tetragonal Cu₃Y₄Sb₈ in I-42m, no. 121, non-spin-polarized; r²SCAN+rVV10; volume: 23.7 Å³/atom
orthorhombic Pt₃Si in Pnma, no. 62; r²SCAN; volume: 14.8 Å³/atom
cubic Ga₃Ti₃C in Fd-3m, no. 227; r²SCAN; volume: 14.0 Å³/atom
monoclinic Al₂Ag₁₀La in C2/m, no. 12, non-spin-polarized; r²SCAN; volume: 18.6 Å³/atom
tetragonal Sn₂CdAs₂ in I4₁/amd, no. 141; r²SCAN+rVV10; volume: 29.6 Å³/atom
orthorhombic OsNiLa in Imma, no. 74; r²SCAN; volume: 17.9 Å³/atom
Na3Y3(BO3)4 in P63mc; r²SCAN+rVV10; volume: 13.5 Å³/atom; vs lab value: volume 13.59 Å³/atom (293 K, diffraction)
orthorhombic indium(II) iodide in Pnna, no. 52; HSE06; volume: 47.2 Å³/atom; vs lab value: volume 42.98 Å³/atom (diffraction)